DFT results

LaAl4 (space group I4/mmm); r²SCAN; mean atomic volume 21.2 A^3/atom
Hf6ON (space group R-3); r²SCAN; mean atomic volume 17.2 A^3/atom
TaNi2Te3 (space group No. 11); r2SCAN+rVV10; mean atomic volume 22.8 A^3/atom
Hf5Ga3 (space group No. 140); PBEsol; mean atomic volume 18.9 A^3/atom; vs expt.: Hf5Ga3 (P63/mcm): volume = 19.48 Å³/atom (diffraction)